{"formula": "Y5S7", "sg": "C2/m", "xc": "r2SCAN+rVV10", "magnetic moment [μB per atom]": 0.00}
{"formula": "Mn2Co(001) slab", "sg": "Imma", "xc": "r²SCAN", "O adsorption energy (r2SCAN) [eV]": -1.165}
{"formula": "Cs2CuNbS4", "sg": "Fddd", "case": "neutral S vacancy, S-rich", "xc": "r²SCAN", "E_f [eV]": 3.71}
{"formula": "half-Heusler YNiSb(310) slab", "case": "NSP calculation", "xc": "r²SCAN", "surface formation energy [J/m^2]": 1.42}
{"formula": "Mg2AgGa3(201) slab", "sg": "Cmcm", "xc": "r²SCAN", "surface formation energy [J/m^2]": 0.59}
{"formula": "V2MnSi6", "sg": "C222", "case": "double counting: fixed, kelvin: 600", "xc": "r2SCAN+DMFT at 600 K with a fixed double counting, paramagnetic", "Eg (DMFT, paramagnetic) [eV]": 0.0}
{"formula": "half-Heusler MgAuSn", "xc": "r²SCAN", "compression modulus [GPa]": 80}
{"formula": "NbPd6Ag(201) slab", "sg": "Cmmm", "xc": "r²SCAN", "electron work function [eV]": 4.67}
{"formula": "K2ZrTe3", "sg": "P2_1/c", "xc": "r2SCAN+rVV10", "degree of elongation of the equilibrium particle shape": 1.43, "flatness of the equilibrium crystal shape": 1.024, "Wulff area fraction of the main facet family [%]": 18, "Wulff-shape surface energy Σγ_hkl A_hkl/ΣA_hkl [J/m^2]": 0.34, "E_f of a 5 nm nanoparticle [eV/atom]": -1.109, "sphericity of the Wulff shape": 0.92}
{"formula": "CdGa2Se2S2", "sg": "C2", "xc": "r2SCAN+rVV10", "magnetic moment [μB per atom]": 0.00}
{"formula": "Th2Pd", "sg": "I4/mcm", "xc": "r²SCAN", "elastic shear modulus [GPa]": 20, "elastic modulus (E) [GPa]": 57}
{"formula": "alpha-CuV2O6(011) slab", "xc": "r2SCAN+U+rVV10", "surface formation energy [J/m^2]": 1.14}
{"formula": "Zr8Pd3In", "sg": "P4/mmm", "xc": "r²SCAN", "compression modulus [GPa]": 120}
{"formula": "Tm6NpO12", "sg": "R-3", "xc": "r²SCAN", "remark": "4f moments left out; the magnetic order is undecided", "magnetic moment [μB per atom]": 0.05}
{"formula": "NaInW2O8", "sg": "P2/c", "xc": "r2SCAN+rVV10", "formation enthalpy [eV/atom]": -2.30}
{"formula": "Ba4TbO(BO3)3", "sg": "Cm", "xc": "r²SCAN", "formation enthalpy [eV/atom]": -3.09}
{"formula": "Sr8Y3Cu8GaNb4O32", "sg": "Imm2", "xc": "r²SCAN", "magnetic moment [μB per atom]": 0.00}
{"formula": "MoSi15(CN2)8N16", "sg": "P1", "xc": "r²SCAN", "ρ_calc [g/cm3]": 2.38, "ΔE vs. competing phases [meV per atom]": 131, "cohesive energy per atom [eV/atom]": 5.88}
{"formula": "KBa7W8O32(032) slab", "sg": "P1", "xc": "r²SCAN", "remark": "may be polar", "surface formation energy [J/m^2]": 0.49}
{"formula": "LaGd2Ni9", "sg": "R-3m", "case": "(10-11) surface", "xc": "r²SCAN", "electron work function [eV]": 3.01}
{"formula": "TbGaI", "sg": "P-3m1", "xc": "r2SCAN+D4", "formation enthalpy [eV/atom]": -1.24}
{"formula": "Bi2GeO5", "sg": "Cmc2_1", "lab value": "volume 14.46 Å³/atom (diffraction)", "xc": "r²SCAN", "volume [A^3/atom]": 14.7}
{"formula": "γ-Nb5Si3", "xc": "r²SCAN", "magnetic moment [μB per atom]": 0.00}
{"formula": "BaSr3Zr4O12", "sg": "Pm", "xc": "HSE06", "calculated Eg^SOC [eV]": 5.14, "ρ_calc [g/cm3]": 5.66, "ΔE vs. competing phases [meV per atom]": 9}
{"formula": "Li2TiF6", "sg": "P42/mnm", "xc": "HSE06", "calculated band gap [eV]": 6.90}
{"formula": "KBO2", "sg": "R-3c", "lab value": "formation enthalpy -994.96 kJ/mol (298 K)", "xc": "r2SCAN+rVV10", "formation enthalpy [eV/atom]": -2.50}
{"formula": "Rb2AgVS4", "sg": "Fddd", "xc": "r2SCAN+rVV10", "formation enthalpy [eV/atom]": -1.12}
{"formula": "Zn2SnGeN4", "sg": "Pmn21", "xc": "the study of doping limits (r2SCAN+rVV10, against HSE06's band edges)", "n-type doping limit (E_CBM − EF) [eV]": -0.32, "p-type Fermi-level pinning energy above the valence-band maximum [eV]": 0.76}
{"formula": "LiTbCu2P2", "sg": "P-3m1", "xc": "r²SCAN", "ρ_calc [g/cm3]": 6.55, "ΔE vs. competing phases [meV per atom]": -38, "total density of states (TDOS) at EF [per eV per atom]": 0.06}
{"formula": "Hf3Ge2(211) slab", "sg": "P4/mbm", "xc": "RPBE", "hydrogen adsorption energy calculated with the RPBE functional [eV]": -1.147}
{"formula": "Zr2NiAs", "sg": "P21/m", "case": "(012) surface, no spin", "xc": "r²SCAN", "electron work function [eV]": 3.71}
{"formula": "orthorhombic perovskite BaTiO3", "lab value": "BaTiO3 (perovskite, P4mm): density 6.02 g/cm³", "xc": "r2SCAN+rVV10", "ρ_calc [g/cm3]": 6.04, "ΔE vs. competing phases [meV per atom]": -48, "cohesive energy per atom [eV/atom]": 6.63}